{"compound": "TiGeO4", "space_group": "Cmmm", "system": "on the lattice of SnGeO4", "method": "HSE03", "theoretical energy band gap [eV]": 2.11}
{"compound": "orthorhombic BC2N", "space_group": "Pmm2, #25", "system": "(100) in-plane biaxial strain of -0.75%", "method": "TASK", "theoretical energy band gap [eV]": 2.17, "expt.": "unstrained BC2N (phase not stated): band gap 2.1 eV (indirect, high-resolution EELS)"}
{"compound": "trigonal Li3Ag5", "space_group": "P3m1, #156", "method": "DFT-PBEsol", "V/N [Å^3/atom]": 16.5}
{"compound": "bct elemental tin", "space_group": "I4/mmm, #139", "system": "(110) in-plane biaxial strain of +1.2%", "method": "DFT-PBEsol", "electronic DOS in a window of about ±0.2 eV centered on the Fermi energy [states/eV per atom]": 0.519, "Fermi velocity averaged over the Fermi surface [10⁵ m/s]": 15.40, "half-trace of the in-plane stress tensor (compression negative) [GPa]": 0.716}
{"compound": "cubic Si4Ge3C", "space_group": "P-43m, #215", "method": "GFN1-xTB (tight binding)", "electronic DOS in a window of about ±0.2 eV centered on the Fermi energy [states/eV per atom]": 0.124}
{"compound": "cubic hafnium(IV) carbide", "space_group": "Fm-3m, #225", "system": "using the HfN cell parameters", "method": "DFT-PBE", "electronic DOS in a window of about ±0.2 eV centered on the Fermi energy [states/eV per atom]": 0.139, "Voigt–Reuss–Hill shear modulus [GPa]": 215.4, "VRH-averaged elastic modulus E [GPa]": 527.6, "stiffness matrix element C11 [GPa]": 688.2, "stiffness matrix element C12 [GPa]": 135.2, "stiffness matrix element C44 [GPa]": 182.1, "expt.": "unstrained HfC (B1 NaCl, Fm-3m): C11 500 GPa (298 K), C12 114 GPa (298 K), C44 180 GPa (298 K); unstrained HfC (Fm-3m): shear modulus 186 GPa (average shear modulus), Young's modulus 480 GPa (ceramic)"}
{"compound": "rhombohedral ordered GaP0.4As0.6", "space_group": "R3m, #160", "method": "optB88-vdW", "remark": "doubtful: it includes the strain energy of another functional's geometry", "formation energy from the elements [eV per atom]": -0.36}
{"compound": "tetragonal CoNiSi4", "space_group": "P4/mmm, #123", "system": "-0.75% axial strain in the [100] direction", "method": "DFT-PBE", "c-axis lattice parameter [angstrom]": 5.392, "crystal density [g/cm3]": 4.913, "avg. NN distance rNN [angstrom]": 2.319, "minimum first-shell coordination distance d_min of Si [angstrom]": 2.312, "maximum distance from Si to its first-shell neighbors [angstrom]": 2.752, "average transverse strain [%]": 0.222}
{"compound": "monoclinic YSc2In2N5", "space_group": "Cm, #8", "method": "MACE-MPA-0 (machine-learned potential)", "Voigt–Reuss–Hill shear modulus [GPa]": 105.7, "VRH-averaged elastic modulus E [GPa]": 261.3}
{"compound": "monoclinic InGa2AlP4", "space_group": "Cm, #8", "system": "(010) in-plane biaxial strain of -1%", "method": "GFN1-xTB (tight binding)", "V/N [Å^3/atom]": 22.6}
{"compound": "monoclinic In3Ag5O4", "space_group": "Pm, #6", "method": "DFT-PBEsol", "crystal density [g/cm3]": 7.574, "avg. NN distance rNN [angstrom]": 2.114, "unit cell dimension a [angstrom]": 4.861, "b [angstrom]": 6.471, "c-axis lattice parameter [angstrom]": 6.608, "lattice angle β of the conventional cell [degrees]": 91.47}
{"compound": "TaNb3C4", "space_group": "C2/m", "method": "DFT-PBE", "electronic DOS in a window of about ±0.2 eV centered on the Fermi energy [states/eV per atom]": 0.358}
{"compound": "cubic ordered Sn0.875Si0.125", "space_group": "P-43m, #215", "method": "GFN1-xTB (tight binding)", "Voigt–Reuss–Hill shear modulus [GPa]": 18.40, "VRH-averaged elastic modulus E [GPa]": 50.13, "stiffness matrix element C11 [GPa]": 77.68, "stiffness matrix element C12 [GPa]": 52.35, "stiffness matrix element C44 [GPa]": 23.63}
{"compound": "orthorhombic Sr2YFe4O8", "space_group": "Cmmm, #65", "method": "PBE+U", "magnetization M [μB per atom]": 0.07}
{"compound": "trigonal MoSi2C3", "space_group": "P3m1, #156", "method": "PET-OMat-S (machine-learned potential)", "formation energy from the elements [eV per atom]": 0.10}
{"compound": "trigonal platinum ditelluride", "space_group": "P-3m1, #164", "method": "MACE-MPA-0 (machine-learned potential)", "minimum optical phonon frequency ω_min at the Γ point (imaginary modes negative) [cm⁻¹]": 101.2}
{"compound": "Sc3AlO6", "space_group": "Cm", "method": "DFT-PBEsol", "electron band mass [mₑ]": 1.54}
{"compound": "HgCr2S4", "space_group": "Fd-3m", "method": "CHGNet 0.3.0 (machine-learned potential)", "V/N [Å^3/atom]": 19.7}
{"compound": "cubic MgZrRuZn", "space_group": "F-43m, #216", "method": "DFT-PBEsol", "V/N [Å^3/atom]": 16.4}
{"compound": "MoGeSi", "space_group": "Cm", "method": "MACE-MPA-0 (machine-learned potential)", "V/N [Å^3/atom]": 14.5}
{"compound": "hexagonal Si3As3N", "space_group": "P6_3/m, #176", "system": "(0001) in-plane biaxial strain of -1.5%", "method": "DFT-r2SCAN", "unit cell dimension a [angstrom]": 9.116, "c-axis lattice parameter [angstrom]": 3.885, "crystal density [g/cm3]": 3.837, "avg. NN distance rNN [angstrom]": 2.005, "minimum first-shell coordination distance d_min of As [angstrom]": 2.357, "maximum distance from As to its first-shell neighbors [angstrom]": 2.358}
{"compound": "zinc monoselenide", "system": "using the ZnS cell parameters", "method": "GW (G₀W₀@PBE)", "theoretical energy band gap [eV]": 3.16, "expt.": "unstrained ZnSe (phase not stated): band gap 2.7 eV (300 K, direct; zincblende and wurtzite not distinguished)"}
{"compound": "tungsten(IV) sulfide", "system": "freestanding sheet, ε_biax = +3% in plane", "method": "DFT-HSE06", "theoretical energy band gap [eV]": 1.80}
{"compound": "berlinite (aluminium orthophosphate)", "space_group": "P3_121, #152", "method": "DFT-PBEsol", "V/N [Å^3/atom]": 13.2, "expt.": "volume 12.86 Å³/atom (diffraction)"}
{"compound": "monoclinic ZrGeSi", "space_group": "C2/c, #15", "system": "-1.2% axial strain in the [001] direction", "method": "DFT-PBEsol", "maximum distance from Ge to its first-shell neighbors [angstrom]": 3.438, "average transverse strain [%]": 0.246}
{"compound": "hexagonal Al4N3P", "space_group": "P-6m2, #187", "method": "PBE+D3(BJ)", "formation energy from the elements [eV per atom]": -0.26}
{"compound": "α-mercury diiodide", "space_group": "P4_2/nmc, #137", "method": "r2SCAN+D3(BJ)", "electron band mass [mₑ]": 0.21, "expt.": "HgI2 (phase not stated): electron mass 0.39 m_e (along c, polaron mass, at 5 K or lower, cyclotron resonance)"}
{"compound": "orthorhombic Re2MoO9", "space_group": "Cmmm, #65", "method": "PET-OMAD-S (machine-learned potential)", "V/N [Å^3/atom]": 14.6}
{"compound": "TiFe", "space_group": "Pm-3m", "system": "at 2 GPa", "method": "DFT-PBE", "unit cell dimension a [angstrom]": 2.944, "crystal density [g/cm3]": 6.751, "avg. NN distance rNN [angstrom]": 2.549, "minimum first-shell coordination distance d_min of Ti [angstrom]": 2.549, "maximum distance from Ti to its first-shell neighbors [angstrom]": 2.549, "(V − V0)/V0 [%]": -1.034, "expt.": "TiFe (Pm-3m) at ambient pressure: density 6.5 g/cm³ (298 K, as-cast); TiFe (Pm-3m) at ambient pressure: a = 2.976 Å"}
{"compound": "In2GeSiO7", "space_group": "Cm", "system": "+6.75% shear strain between [001] and [010]", "method": "DFT-PBEsol", "theoretical min. direct gap [eV]": 2.480}
{"compound": "tetragonal KNaMgF4", "space_group": "I4mm, #107", "system": "(001) in-plane biaxial strain of -2.4%", "method": "HSE06@PBE", "theoretical energy band gap [eV]": 8.53}
{"compound": "monoclinic HfZrSnGeO8", "space_group": "Pm, #6", "method": "DFT-PBEsol", "directional harmonic mean hole mass ⟨1/mh*⟩⁻¹ [mₑ]": 1.729}